Computed values

MACE-MPA-0 (machine-learned potential) predicts that anti-CdI2-type Ta$_2$C (-1.5% biaxial strain in the (10-10) plane) has a volume of 13.6 Å³ per atom. In the lab, unstrained Ta2C (P-3m1) shows a volume of 13.77 Å³/atom (293 K, diffraction).
HSE06 hybrid DFT predicts that CaLaPd$_2$As$_2$ (P$\bar{3}$m1, No. 164) (on the lattice of BaLaPd2As2) has a calculated band gap of 0.00 eV.
DFT (PBEsol) gives BeZn$_2$SeTe$_2$ (P3m1, No. 156) (remark: doubtful) a static permittivity of 10.4.
HSE06 hybrid DFT predicts that Ba$_2$TiSnO$_6$ (Pmm2, No. 25) has a calculated band gap of 3.75 eV.
r2SCAN meta-GGA gives Hf$_3$MoCo$_2$Ge$_3$ (Amm2, No. 38) an elastic Debye temperature of 382.8 K.
r2SCAN+rVV10 predicts that PdSBr (C2/m, No. 12) (+3% biaxial strain in the (001) plane, other dimensions held) has a calculated band gap of 0.65 eV.
PET-OMAD-S (machine-learned potential) gives LuYAl6 (P4/mmm) an energy of formation of -0.41 eV per atom.
MACE-MPA-0 (machine-learned potential) predicts that Nb$_2$NiAl$_3$ (P6$_3$/mmc, No. 194) has a volume of 15.1 Å³ per atom.
r2SCAN meta-GGA predicts that Mn$_3$Al$_2$Si (Cmmm, No. 65) has a bulk modulus of 141 GPa.
Stillinger-Weber (force field) gives Cd$_2$ZnS$_2$Te (P3m1, No. 156) (-0.75% uniaxial strain along [1-100]) a volume of 25.7 Å³ per atom.
r2SCAN meta-GGA predicts that Ba$_3$Lu$_2$Se$_6$ (I4/mmm, No. 139) has an energy of formation of -2.20 eV per atom.
HSE06 hybrid DFT predicts that Hf$_6$RuRh (I4/mmm, No. 139) has a lowest optical phonon at the zone centre (negative if imaginary) of 84.74 cm⁻¹.
PET-MAD-S 1.6+D3(BJ) (machine-learned potential) gives C$_4$H$_{10}$Cl$_2$N$_{10}$Zn (C2/c, No. 15) (+1.2% biaxial strain in the (001) plane) an energy relative to the unstrained cell of 0.227 meV/atom and a mean in-plane stress, positive in tension of 0.291 GPa.
rev-vdW-DF2 gives SnMo$_3$Se$_2$Te$_6$ (P3m1, No. 156) a volume of 25.5 Å³ per atom.
SevenNet-l3i5+D3(BJ) (machine-learned potential) gives MgZn$_2$O$_3$ (P3m1, No. 156) a volume of 12.1 Å³ per atom.
rVV10 gives C$_2$H$_5$O$_3$Re (P2$_1$/c, No. 14) (at 1.5 GPa) (remark: doubtful) a hole mass (harmonic mean over directions) of 5.798 m_e.
EAM (force field) predicts that NiAl$_2$ (C2/m, No. 12) has a volume of 13.3 Å³ per atom.
PET-OMAD-S (machine-learned potential) gives Ba$_3$SrMg$_2$Si$_4$O$_{14}$ (Cm, No. 8) (+3% uniaxial strain along [010]) an energy relative to the unstrained cell of 4.881 meV/atom and a uniaxial stress, positive in tension of 3.602 GPa.
HSE06 hybrid DFT gives ScAgLiAl (F-43m) a volume of 16.9 Å³ per atom.
DFT (PBEsol) gives ZrSi$_3$O$_8$ (Cmmm, No. 65) a volume of 9.1 Å³ per atom.
HSE06 hybrid DFT gives SrCr$_2$O$_5$ (P2$_1$/m, No. 11) a calculated band gap of 2.65 eV.
r2SCAN meta-GGA predicts that CdSe (P4$_2$/mnm, No. 136) (+1.5% biaxial strain in the (100) plane) has a volume of 29.7 Å³ per atom. As measured, unstrained CdSe (P63mc) has a volume of 28.05 Å³/atom (diffraction).
HLE17 gives CdBe$_4$S$_3$Te$_2$ (Imm2, No. 44) a mean electron mass of 0.48 electron masses.
vdW-DF2 predicts that TiWCoAl$_6$ (P2, No. 3) has a calculated band gap of 0.00 eV.
DFT (PBEsol) gives MgHg$_2$Te$_3$ (Imm2, No. 44) an energy of formation of -0.36 eV per atom.
DFT-LDA predicts that K$_2$AgAuTe$_2$ (C2/m, No. 12) has a hole mass (harmonic mean over directions) of 0.501 m_e.
MACE-MPA-0 (machine-learned potential) predicts that Ni$_8$FeCo (Cmmm, No. 65) has a bulk modulus of 205 GPa.
PET-OMat-S (machine-learned potential) gives Nb$_2$W$_7$ (P$\bar{3}$m1, No. 164) a lowest optical phonon at the zone centre (negative if imaginary) of 109.1 cm⁻¹.
B3LYP predicts that CsPbI$_3$ (Cmcm, No. 63) has a calculated smallest direct gap of 3.565 eV and a median energy of the optical transitions of 5.983 eV.
PET-MAD-S 1.6 (machine-learned potential) predicts that CdPb3S3Se (Pmmm) has a volume of 25.9 Å³ per atom.
SevenNet-l3i5 (machine-learned potential) gives RbAsBr4 (C2) an energy of formation of -0.99 eV per atom.
HSE06 hybrid DFT gives zinc-blende CdS (F-43m) (+2.25% shear strain between [110] and [001]) a mean electron mass of 0.17 electron masses. Experiment gives unstrained CdS (wurtzite, zincblende) an electron mass of 0.21 m_e (300 K).